Computed values

Q: What does DFT-HSE06 give for trigonal AuMgBr in P-3m1?
A: The calculated band-gap energy is 0.67 eV.

Task: estimate the r2SCAN+rVV10 result for trigonal Bi4As2Te3 in P-3m1.
Answer: calculated band-gap energy 0.36 eV

Q: What does DFT-r2SCAN give for monoclinic LaSiP3 in P2_1?
A: The calculated band-gap energy is 0.70 eV.

Q: What does DFT-HSE06 give for rhombohedral BiNaTe2 in R-3m?
A: The calculated band-gap energy is 1.59 eV.

Q: What does DFT-HSE06 give for Rb3Cu2Ti2Cl13 in Pmm2?
A: The calculated band-gap energy is 1.18 eV.

Task: estimate the DFT-HSE06 result for triclinic Ba5H2Se3F10 in P1.
Answer: calculated band-gap energy 2.27 eV

Q: What does DFT-HSE06 give for tetragonal WTl4O5 in I-4?
A: The calculated band-gap energy is 2.67 eV.

Task: estimate the r2SCAN+rVV10 result for Mg2Br3Cl in R-3m (no spin).
Answer: calculated band-gap energy 5.34 eV

Task: estimate the TASK result for ferruccite (sodium borofluoride).
Answer: calculated band-gap energy 12.63 eV

When NaCl (rock-salt, Fm-3m) is measured, the band gap is 8.5 eV (approximate).
Q: What does DFT-r2SCAN give for orthorhombic NaCl (common salt) in Cmmm?
A: The calculated band-gap energy is 5.72 eV.

Q: What does r2SCANh give for monoclinic FeO (iron monoxide) in C2/c?
A: The calculated band-gap energy is 1.80 eV.

Task: estimate the DFT-HSE06 result for tetragonal LiBF4 (lithium borofluoride) in I-42m.
Answer: calculated band-gap energy 11.43 eV

Q: What does r2SCAN+U give for tetragonal PdCo2F6 in P4_2/mnm?
A: The calculated band-gap energy is 1.98 eV.

Measurements on KNb3O8 (Cmcm) find a band gap of 3.7 eV (powder).
Q: What does r2SCAN+rVV10 give for orthorhombic KNb3O8 (potassium triniobate) in Cmcm?
A: The calculated band-gap energy is 3.11 eV.

Task: estimate the DFT-HSE06 result for tetragonal BaTbCuO5B in P4bm (remark: 4f levels left out).
Answer: calculated band-gap energy 2.92 eV

Q: What does DFT-HSE06 give for tetragonal MoTaO4 in I4_1md?
A: The calculated band-gap energy is 1.76 eV.

Task: estimate the DFT-HSE06 result for CsZn2(BO3)F2 in R32.
Answer: calculated band-gap energy 5.36 eV

Q: What does DFT-PBE give for rhombohedral GaCuF6 in R32?
A: The calculated band-gap energy is 0.00 eV.

Q: What does DFT-r2SCAN give for rhombohedral In3Gd2Ag5O10 in R-3m?
A: The calculated band-gap energy is 0.83 eV.

Q: What does DFT-HSE06 give for rhombohedral V2TaCrO6 in R3?
A: The calculated band-gap energy is 1.98 eV.

Task: estimate the DFT-HSE06 result for KAu(CN)2 in R-3.
Answer: calculated band-gap energy 3.57 eV

Task: estimate the DFT-r2SCAN result for orthorhombic TaTiN3 in Cmcm.
Answer: calculated band-gap energy 0.00 eV

In experiments on LaCrO3 (Pnma), the band gap is 3.21 eV (powder).
Q: What does r2SCAN+U give for LaCrO3 in Pnma?
A: The calculated band-gap energy is 2.92 eV.

Task: estimate the DFT-HSE06 result for BaPdO2 in Cmcm.
Answer: calculated band-gap energy 1.89 eV